Q: What does DFT-r2SCAN give for Rh2Zr3Cd [Fmmm, orthorhombic]?
A: The lowest optical-branch frequency at the BZ center (negative for an imaginary mode) is -81.10 cm-1.

Q: What does vdW-DF give for PoSe2 [C2/m, monoclinic]?
A: The lowest optical-branch frequency at the BZ center (negative for an imaginary mode) is 38.00 cm-1.

Task: estimate the DFT-r2SCAN result for Ag2SnGeBr6 [R3, rhombohedral] (-3% uniaxial strain along [0001]).
Answer: lowest optical-branch frequency at the BZ center (negative for an imaginary mode) 27.15 cm-1

Q: What does DFT-r2SCAN give for Sr2HfSe4 [I4/mmm, tetragonal] (on the lattice of Ba2HfSe4)?
A: The lowest optical-branch frequency at the BZ center (negative for an imaginary mode) is -41.35 cm-1.

Task: estimate the DFT-PBEsol result for LaCoSi [I4_1md, tetragonal] (on the lattice of LaPdSi).
Answer: lowest optical-branch frequency at the BZ center (negative for an imaginary mode) 49.46 cm-1

Task: estimate the DFT-r2SCAN result for RbNa2H3 [Immm, orthorhombic].
Answer: lowest optical-branch frequency at the BZ center (negative for an imaginary mode) 76.00 cm-1

Task: estimate the DFT-PBEsol result for Cs4Mg2Pb2As3P [Fmm2, orthorhombic] (on the lattice of Cs4Mg2Cd2As3P).
Answer: lowest optical-branch frequency at the BZ center (negative for an imaginary mode) -73.42 cm-1

Q: What does PET-OMAD-S (machine-learned potential) give for CaZn2Si2 [P6_3/mmc, hexagonal]?
A: The lowest optical-branch frequency at the BZ center (negative for an imaginary mode) is -51.29 cm-1.

Q: What does DFT-HSE06 give for BaAsF [Cmcm] (-2% biaxial strain in the (001) plane)?
A: The lowest optical-branch frequency at the BZ center (negative for an imaginary mode) is 78.91 cm-1.

Q: What does DFT-HSE06 give for RbKSb2S4 [C2]?
A: The lowest optical-branch frequency at the BZ center (negative for an imaginary mode) is 41.96 cm-1.

Q: What does DFT-r2SCAN give for MgZn3S2Te2 [R3m, rhombohedral]?
A: The lowest optical-branch frequency at the BZ center (negative for an imaginary mode) is 31.37 cm-1.

Task: estimate the DFT-HSE06 result for HfCuNi3Zn [R3m, rhombohedral].
Answer: lowest optical-branch frequency at the BZ center (negative for an imaginary mode) 84.52 cm-1

Q: What does PET-OMat-S (machine-learned potential) give for Be4ZnSe5 [R3m, rhombohedral]?
A: The lowest optical-branch frequency at the BZ center (negative for an imaginary mode) is 50.10 cm-1, the lattice thermal conductivity (κxx + κyy + κzz)/3 at 300 K is 26.60 W m-1 K-1, the phonon thermal conductivity κph in the plane normal to c at 300 K is 33.40 W m-1 K-1, the lattice contribution to the c-axis thermal conductivity at 300 K is 13.00 W m-1 K-1 and the isotopically pure lattice thermal conductivity κ_pure at 300 K, averaged over x, y and z is 33.26 W m-1 K-1.

Q: What does DFT-PBEsol give for Si4C3Ge [I-42m, tetragonal] (at 5 GPa)?
A: The lowest optical-branch frequency at the BZ center (negative for an imaginary mode) is 205.8 cm-1.

Q: What does DFT-r2SCAN give for Cs2KRbAu4Se4 [Imm2, orthorhombic] (-2% uniaxial strain along [100])?
A: The lowest optical-branch frequency at the BZ center (negative for an imaginary mode) is 11.30 cm-1, the average electronic part of the relative permittivity is 4.410 and the long-wavelength refractive index n∞ averaged over polarisation directions is 2.100.

Task: estimate the PET-OMAD-S (machine-learned potential) result for Nb2Co [I4/mcm, tetragonal].
Answer: lowest optical-branch frequency at the BZ center (negative for an imaginary mode) 122.8 cm-1

Task: estimate the DFT-PBEsol result for GaAlP2 [P3m1] (+3.6% shear strain between [1-100] and [0001]).
Answer: lowest optical-branch frequency at the BZ center (negative for an imaginary mode) 85.97 cm-1, lattice thermal conductivity (κxx + κyy + κzz)/3 at 300 K 47.97 W m-1 K-1, phonon thermal conductivity κph in the plane normal to c at 300 K 51.69 W m-1 K-1, lattice contribution to the c-axis thermal conductivity at 300 K 40.52 W m-1 K-1 and isotopically pure lattice thermal conductivity κ_pure at 300 K, averaged over x, y and z 49.03 W m-1 K-1

Task: estimate the DFT-PBEsol result for Na2Sn2O5 [C2/m].
Answer: lowest optical-branch frequency at the BZ center (negative for an imaginary mode) -96.60 cm-1

Q: What does DFT-PBEsol give for kesterite-type Cu2ZnSnS4 (+3% uniaxial strain along [001], other dimensions held)?
A: The lowest optical-branch frequency at the BZ center (negative for an imaginary mode) is 80.10 cm-1.

Task: estimate the DFT-PBEsol result for PtPbBiO6 [P312, trigonal] (+2.4% biaxial strain in the (0001) plane, other dimensions held).
Answer: lowest optical-branch frequency at the BZ center (negative for an imaginary mode) 67.36 cm-1

Task: estimate the r2SCAN+D3(BJ) result for cubic CaSiO3 perovskite [Pm-3m, cubic].
Answer: lowest optical-branch frequency at the BZ center (negative for an imaginary mode) 240.5 cm-1, average electronic part of the relative permittivity 3.545, long-wavelength refractive index n∞ averaged over polarisation directions 1.883 and birefringence Δn (ne − no) 0.000
Measurements on CaSiO3 (wollastonite, P-1) find a refractive index of 1.627 (at 589 nm, mean over optical directions). Measurements on CaSiO3 (wollastonite, triclinic, P-1) find a size of the birefringence of 0.014 (at 589 nm, natural mineral).

Task: estimate the DFT-r2SCAN result for CdHg6Te7 [R3m, rhombohedral].
Answer: lowest optical-branch frequency at the BZ center (negative for an imaginary mode) 13.14 cm-1

Q: What does DFT-PBEsol give for TiPtZnIn [F-43m] (on the lattice of TiNiZnIn)?
A: The lowest optical-branch frequency at the BZ center (negative for an imaginary mode) is 131.4 cm-1.

Task: estimate the PET-OMAD-S (machine-learned potential) result for ordered Mg0.5Hg0.5Te [P3m1, trigonal].
Answer: lowest optical-branch frequency at the BZ center (negative for an imaginary mode) 20.90 cm-1, lattice thermal conductivity (κxx + κyy + κzz)/3 at 300 K 1.210 W m-1 K-1, phonon thermal conductivity κph in the plane normal to c at 300 K 1.328 W m-1 K-1, lattice contribution to the c-axis thermal conductivity at 300 K 0.972 W m-1 K-1 and isotopically pure lattice thermal conductivity κ_pure at 300 K, averaged over x, y and z 1.215 W m-1 K-1

Task: estimate the MACE-MPA-0 (machine-learned potential) result for Ru2IrNi [Pmm2, orthorhombic].
Answer: lowest optical-branch frequency at the BZ center (negative for an imaginary mode) 110.3 cm-1

Q: What does rVV10 give for Nb2O2IBr3 [P1] (+1% uniaxial strain along [010])?
A: The lowest optical-branch frequency at the BZ center (negative for an imaginary mode) is 60.94 cm-1.

Task: estimate the r2SCAN+D3(BJ) result for α-quartz GeO2 [P3121] (+3% biaxial strain in the (0001) plane, other dimensions held).
Answer: lowest optical-branch frequency at the BZ center (negative for an imaginary mode) 113.9 cm-1, average electronic part of the relative permittivity 2.888, long-wavelength refractive index n∞ averaged over polarisation directions 1.699 and birefringence Δn (ne − no) 0.018
In the lab, unstrained GeO2 (P42/mnm) shows an electronic permittivity of 4.1 (in the basal plane). In the lab, unstrained GeO2 (hexagonal, P3121) shows a size of the birefringence of 0.04. In the lab, unstrained GeO2 (quartz, P3121) shows a refractive index of 1.735.

Task: estimate the DFT-HSE06 result for MgTlO6Cl [P312, trigonal].
Answer: lowest optical-branch frequency at the BZ center (negative for an imaginary mode) 73.68 cm-1

Task: estimate the PET-OMAD-S (machine-learned potential) result for In2SnS [I-42d, tetragonal].
Answer: lowest optical-branch frequency at the BZ center (negative for an imaginary mode) 37.68 cm-1, lattice thermal conductivity (κxx + κyy + κzz)/3 at 300 K 2.785 W m-1 K-1, phonon thermal conductivity κph in the plane normal to c at 300 K 2.816 W m-1 K-1, lattice contribution to the c-axis thermal conductivity at 300 K 2.723 W m-1 K-1 and isotopically pure lattice thermal conductivity κ_pure at 300 K, averaged over x, y and z 2.805 W m-1 K-1

Q: What does DFT-HSE06 give for Sr4Au4As3P [Imm2, orthorhombic] (-1.5% biaxial strain in the (001) plane, other dimensions held)?
A: The lowest optical-branch frequency at the BZ center (negative for an imaginary mode) is 25.41 cm-1.

Task: estimate the DFT-r2SCAN result for Pb3CdS2Se2 [R3m, rhombohedral] (+3.6% shear strain between [11-20] and [1-100]).
Answer: lowest optical-branch frequency at the BZ center (negative for an imaginary mode) 28.40 cm-1

Task: estimate the PET-MAD-S 1.6 (machine-learned potential) result for TiSn3S6Se2 [R-3m, rhombohedral].
Answer: lowest optical-branch frequency at the BZ center (negative for an imaginary mode) 56.36 cm-1